1. LaAsO₃ [#62]: r2SCAN+rVV10 heat of formation -2.72 eV per atom
2. Ge₃N₄ [#215]: HSE calculated bandgap 3.16 eV
3. Ta₂Hf₃Ge₃C [#193]: time-dependent r2SCAN main EELS peak energy (TDDFT) 20.4 eV
4. Mn3SiO5 [C2/m]: r2SCAN+U density ρ 3.67 g/cc
5. half-Heusler BiPtMn: GGA-PBE net spin moment 1.38 μB/atom
6. Mn₂MgSr₂P₂O₂ [#139], u: 6.5, double counting: following, kelvin: 600: PBEsol+DMFT at 600 K with U = 6.5 eV minimum of the magnetic-ion character at the VBM and at the CBM (DMFT, 0 if gapless or if the gap is set by a wide band) 40 %
7. Pd₂NaH₂ [#191]: r²SCAN heat of formation -0.10 eV per atom
8. SbSI [#62]: r²SCAN volume 31.9 A^3/atom [experiment: volume 29.49 Å³/atom (diffraction)]
9. Fe₄BeS₅ [#85]: r2SCAN+rVV10 calculated smallest direct band-gap energy Eg,dir 0.94 eV
10. BiLiTe₂ [#166]: rev-vdW-DF2 density ρ 6.69 g/cc, E_compound − E_competing phases 4 meV atom⁻¹
11. NS₂Cl₆B [#8]: r2SCAN+D4 volume 24.1 A^3/atom
12. UNTe [#129]: GGA-PBE heat of formation -1.20 eV per atom